Computed values

Formula, Symmetry, Case, Method, Remark, Result, expt.
CrFeCo6Si8, R3, -, DFT (PBE), doubtful, density of electronic states g(E) within roughly 0.4 eV on either side of the Fermi level 0.676 states/eV per atom; near-E_F spin polarization -25.96 %, -
Co3Pt2Si10, C2/m, -, DFT (PBEsol), -, density of electronic states g(E) within roughly 0.4 eV on either side of the Fermi level 0.228 states/eV per atom, -
Pt3B, Pnma, on the lattice of Ni3B, r2SCAN meta-GGA, -, density of electronic states g(E) within roughly 0.4 eV on either side of the Fermi level 0.362 states/eV per atom, -
Mo5Ge3, I4/mcm, -, r2SCAN meta-GGA, -, density of electronic states g(E) within roughly 0.4 eV on either side of the Fermi level 0.607 states/eV per atom, -
NaVO2, C2/m, -, DFT (PBEsol), -, density of electronic states g(E) within roughly 0.4 eV on either side of the Fermi level 0.549 states/eV per atom; maximum local spin moment 1.484 μ_B, "ordered moment 0.98 μB (powder, for V)"
TaNb2N3, P21/m, -1% [001] uniaxial strain, r2SCAN meta-GGA, -, density of electronic states g(E) within roughly 0.4 eV on either side of the Fermi level 0.392 states/eV per atom; elastic strain energy 0.724 meV atom⁻¹; uniaxial stress (tension positive) -2.076 GPa, -
CoS2, Pa-3, -, AM05, -, density of electronic states g(E) within roughly 0.4 eV on either side of the Fermi level 0.748 states/eV per atom; maximum local spin moment 0.000 μ_B, "ordered moment 0.9 μB (pyrite type, for Co, neutron diffraction and NMR)"
ZnTe, Cmcm, at the lattice parameters of MnTe, DFT (PBE), doubtful, density of electronic states g(E) within roughly 0.4 eV on either side of the Fermi level 0.238 states/eV per atom, -